First-principles data

- ZrW2S5Se (No. 8), at 4.5 GPa: HSE12 calculated band gap 0.00 eV
- MgAg2SiSe4 (No. 121): SevenNet-0 (machine-learned potential) (remark: without LO-TO splitting) highest zone-center phonon 398 cm-1
- Ti2CoP (No. 38): PBEsol formation energy -0.91 eV/atom
- Ni3O4 (No. 65): optB86b-vdW+SOC (remark: not the ground state; doubtful) density of states within about 0.4 eV of the Fermi level 0.820 states/eV per atom
- TiAuNiAl (F-43m): optB88-vdW density of states within about 0.2 eV of the Fermi level 0.662 states/eV per atom, mean Fermi velocity 3.710 10⁵ m/s
- KRbH2F4 (I422): DD-r2SCANH+SOC calculated band gap 13.02 eV
- Sc3GaO (No. 194): HSE12s calculated band gap 0.00 eV
- barium platinate (No. 63): optB88-vdW formation energy -1.76 eV/atom
- CaAuP (No. 194): BEEF-vdW lowest optical phonon at the zone centre (negative if imaginary) 52.18 cm⁻¹
- 2H-silicon carbide, under uniaxial strain of -3% in the [0001] direction: PBEsol lowest optical phonon at the zone centre (negative if imaginary) 251.6 cm⁻¹, mean electronic relative permittivity 7.057, long-wavelength refractive index (mean over directions) 2.656, birefringence (extraordinary less ordinary index) 0.039 [expt.: unstrained SiC (2H, P63mc): refractive index = 2.6686 (at 500 nm); unstrained SiC (P63mc): electronic permittivity = 6.84 (along c, long-wavelength limit of Cauchy fit to measured indices); unstrained SiC (moissanite, P63mc): size of the birefringence = 0.043 (synthetic)]
- NaCdBi (F-43m): r²SCAN formation energy -0.32 eV/atom
- BaInAlGe2 (No. 156): MS0 density of states within about 0.2 eV of the Fermi level 0.089 states/eV per atom